Calculated properties

Compound; Space group; measured; Method; Result
BiKSe2; R-3m; a = 4.264, c = 23.029 Å (298 K, synchrotron powder diffraction); DFT-r2SCAN; "lattice parameter a 4.283 angstrom; unit-cell parameter c 23.106 angstrom"
cotunnite (PbCl2); -; a = 7.605 Å (compiled crystal data, on the paper's own axes); r2SCAN+D4; "lattice parameter a 7.628 angstrom; lattice parameter b 4.541 angstrom; unit-cell parameter c 9.110 angstrom"
rhombohedral Sb; -; a = 4.31, c = 11.279 Å (powder, 298 K); SCAN; "lattice parameter a 4.341 angstrom; unit-cell parameter c 10.896 angstrom"
β-Ge3N4; -; a = 8.038, c = 3.074 Å (β); vdW-DF-cx; "lattice parameter a 8.066 angstrom; unit-cell parameter c 3.090 angstrom"